Formula; Space group; System; measured; Functional; Result
monoclinic Ca₂MnOsO₆; P2₁/c; -; -; GGA-PBE; volume 11 Å³ per atom
monoclinic HfRh₂B₂; Cc; -; -; r²SCAN; energy of formation -0.8 eV per atom
Au2As2O7; Imm2; -; -; HSE; theoretical band gap 2.2 eV
monoclinic Sr₂Co₂O₅; Pm; -; SrCoO2.5 (Ima2): ordered moment 3.12 μB (for Co, give or take 0.13, the larger of two, on the octahedral site, at 10 K, by neutron diffraction, on a powder); r²SCAN+U; "largest atomic moment 2.71 μB; magnetisation 0.00 T; lead of parallel spins over the best other order -40 meV per magnetic atom"
CsRbFe4O8; R3; -; -; r²SCAN; net moment 0.1 μB per atom
tetragonal TlCrF₃; I4/mcm; -; -; r²SCANh; "theoretical least direct gap 2.16 eV; density 6.78 g/cm³"
rhombohedral CuCrSe₂ (copper chromium diselenide); R3m; -; -; r²SCAN; "shear modulus 37 GPa; Young's modulus 96 GPa"
hexagonal Mg₂OsIr₃; P6₃/mmc; treated as non-magnetic; -; r²SCAN; "density 14.00 g/cm³; cohesive energy 5.71 eV/atom; states at Fermi level 0.83 per eV per atom"
orthorhombic K₂AgSb; Cmcm; -; -; HSE; theoretical band gap 1.7 eV
tetragonal NaRuGe₄; I4/mcm; -; -; r²SCAN; "density 5.79 g/cm³; energy above competing phases 139 meV/atom; cohesive energy 3.88 eV/atom; states at Fermi level 0.37 per eV per atom"
monoclinic K₃Ru₄P₅; P2₁/m; -; -; r²SCAN+rVV10; net moment 0.0 μB per atom
CrPO4; Cmmm; -; -; r²SCAN+U; energy of formation -2.2 eV per atom
Na5P3O10; C2/c; -; -; r²SCAN; bulk modulus 49 GPa
AlB2-type tungsten diboride; -; -; WB2 (hexagonal): density 12.75 g/cm³; r²SCAN; "density 13.00 g/cm³; energy above competing phases 319 meV/atom; cohesive energy 6.83 eV/atom; states at Fermi level 0.43 per eV per atom"
monoclinic Hg₃CdSb₄; Pc; -; -; r²SCAN; theoretical band gap 0.0 eV
monoclinic Li₂LuYO₄; P2₁; -; -; HSE; theoretical band gap 5.7 eV
hexagonal KNi₂In₉; P6/mmm; -; -; GGA-PBE; "density 6.57 g/cm³; energy above competing phases 6 meV/atom; cohesive energy 2.73 eV/atom; states at Fermi level 0.327 per eV per atom"
tetragonal Mn₂Pt₅Zn; P4mm; -; -; r²SCAN; lead of parallel spins over the best other order -203 meV per magnetic atom
orthorhombic RbBe₂CN₃; Cmcm; temperature: 300; -; r²SCAN+rVV10; "share of the heat-carrying phonons' scattering that is by four-phonon collisions at 300 K by the Boltzmann equation in r2SCAN 13 %; free path beyond which half of the heat is carried at 300 K by the Boltzmann equation in r2SCAN 20.7 nm"
TiFeSb; P4/nmm; no spin; -; r²SCAN+rVV10; "density 7.67 g/cm³; cohesive energy 4.44 eV/atom; states at Fermi level 0.854 per eV per atom"
NiZr4S8; P3m1; -; -; r²SCAN; "density 4.18 g/cm³; energy above competing phases 34 meV/atom; cohesive energy 5.57 eV/atom; states at Fermi level 0.26 per eV per atom"
ZrBe2Si2; P-3m1; no spin; -; r²SCAN; energy of formation -0.3 eV per atom
hexagonal potassium fluorosilicate; P6₃mc; -; -; GGA-PBE; net moment 0.0 μB per atom
monoclinic FeAlO₂(OH)₂; Pm; -; -; r²SCAN+rVV10; "density 4.05 g/cm³; energy above competing phases 48 meV/atom; cohesive energy 5.07 eV/atom"
tetragonal FrRaBiThO₆; P4/nmm; -; -; r²SCAN; volume 17 Å³ per atom
BaSrTc2O6; P4/mmm; -; -; HSE; "density 6.79 g/cm³; energy above competing phases 6 meV/atom"
BaCd2As2; I4/mmm; -; -; HSE; volume 27 Å³ per atom
triclinic Cs₇Sr₁₇I₃₉; P1; -; -; r²SCAN+rVV10; "density 4.64 g/cm³; energy above competing phases 24 meV/atom; cohesive energy 3.37 eV/atom; states at Fermi level 0.00 per eV per atom"
orthorhombic YPdGa₂; Cmcm; -; -; GGA-PBEsol; energy of formation -0.9 eV per atom
trigonal Ba₂GaSn₃H; P3m1; -; -; r²SCAN; volume 29 Å³ per atom
Li8Bi2O7; C2/m; -; -; a learned potential, which relaxed it where DFT didn't; "volume, as a learned potential alone relaxes it 11.71 Å³ per atom; formation energy, as a learned potential alone relaxes it -1.804 eV per atom; energy above rivals, as a learned potential alone relaxes it 67 meV per atom"
tetragonal KNaTiF₆; P4/nmm; -; -; HSE; theoretical least direct gap 7.07 eV